{"formula": "PtCuBe2", "sg": "Fm-3m", "xc": "anisotropic Eliashberg theory in PBEsol", "superconducting transition temperature from anisotropic Eliashberg theory [K]": 1.1}
{"formula": "YScTeSe", "sg": "R3m", "xc": "anisotropic Eliashberg theory in PBEsol", "superconducting transition temperature from anisotropic Eliashberg theory [K]": 0.2}
{"formula": "HfZr3", "sg": "Pm-3m", "xc": "anisotropic Eliashberg theory in PBEsol", "superconducting transition temperature from anisotropic Eliashberg theory [K]": 11.1}
{"formula": "SrAgH3", "sg": "Pm-3m", "xc": "anisotropic Eliashberg theory in PBEsol", "superconducting transition temperature from anisotropic Eliashberg theory [K]": 0.0}
{"formula": "CaPd2P2", "sg": "I4/mmm", "xc": "anisotropic Eliashberg theory in PBEsol", "superconducting transition temperature from anisotropic Eliashberg theory [K]": 0.6, "measured": "superconducting temperature 1 K (by heat capacity, on a single crystal)"}
{"formula": "TaAu2", "sg": "Immm", "xc": "anisotropic Eliashberg theory in PBEsol", "superconducting transition temperature from anisotropic Eliashberg theory [K]": 0.3}
{"formula": "CaZrAl4", "sg": "R-3m", "xc": "anisotropic Eliashberg theory in PBEsol", "superconducting transition temperature from anisotropic Eliashberg theory [K]": 0.0}
{"formula": "Pt4CuGaGe", "sg": "P4/mmm", "xc": "anisotropic Eliashberg theory in PBEsol", "superconducting transition temperature from anisotropic Eliashberg theory [K]": 0.0}
{"formula": "HfTiN2", "sg": "R-3m", "xc": "anisotropic Eliashberg theory in PBEsol", "superconducting transition temperature from anisotropic Eliashberg theory [K]": 8.5}
{"formula": "CaRh6SiP3", "sg": "P-6m2", "xc": "anisotropic Eliashberg theory in PBEsol", "superconducting transition temperature from anisotropic Eliashberg theory [K]": 0.1}
{"formula": "delta′-Ti2N", "xc": "anisotropic Eliashberg theory in PBEsol", "superconducting transition temperature from anisotropic Eliashberg theory [K]": 0.0}
{"formula": "PaAs", "sg": "Fm-3m", "xc": "anisotropic Eliashberg theory in PBEsol", "superconducting transition temperature from anisotropic Eliashberg theory [K]": 0.0}